DFT results

formula & symmetry & case & method & remark & result & observed \\
\hline
V2O5 & P2 & no spin & r2SCAN+rVV10 & - & mean atomic volume 11.5 Å^3/atom & V2O5 (Pmmn): volume 12.91 Å³/atom (diffraction) \\
CuO$_{2}$Sr & P4$_{2}$/mmc & - & DFT-HSE06 & - & E$_{f}$ -1.73 eV/atom & - \\
LiBa2BrO6 & Fm-3m & - & DFT-r2SCAN & - & mean atomic volume 13.1 Å^3/atom & - \\
Ba$_{3}$P$_{4}$Y$_{2}$ & R3 & - & DFT-r2SCAN & - & ρ$_{calc}$ 4.41 g/cm^3; energy above the convex hull of competing phases 193 meV per atom; crystal binding energy relative to isolated atoms 4.43 eV/atom & - \\
HfNiS$_{3}$ & R$\bar{3}$m & - & r2SCAN+rVV10 & - & mean atomic volume 19.7 Å^3/atom & - \\
N$_{4}$Nb$_{2}$Ni & P$\bar{1}$ & - & DFT-r2SCAN & - & E$_{f}$ -0.73 eV/atom & - \\
Fe2CoGe & F-43m & - & r2SCAN+DMFT at 600 K with a fixed double counting & - & percentage of magnetic-ion-derived states at the poorer edge of the DMFT gap E$_{g}$, reported as 0 if E$_{g}$ is zero or set by a wide band 0.00 %; DMFT average long-lived local moment per Fe atom 1.72 μB & - \\
La2Mo2O7 & I41/a & - & r2SCAN+U & not an altermagnet & maximum spin polarization of the current over all directions 0.00 %; largest altermagnetic band splitting 0.00 eV; mean altermagnetic band splitting 0.000 eV & - \\
GeO$_{4}$Ta & Cmcm & - & DFT-r2SCAN & - & net magnetic moment μ 0.00 μB/atom & - \\
VMnB2 & Amm2 & (001) surface & DFT-r2SCAN & - & surface energy σ 2.91 J/m2 & - \\
K$_{2}$LiO$_{12}$Ti$_{5}$ & P1 & - & r2SCAN+U & - & E$_{f}$ -2.94 eV/atom & - \\
FeGa$_{2}$Rh & Fm$\bar{3}$m & - & DFT-PBEsol & - & ρ$_{calc}$ 9.88 g/cm^3; energy above the convex hull of competing phases 59 meV per atom; electronic DOS g(E$_{F}$) 0.41 per eV per atom & - \\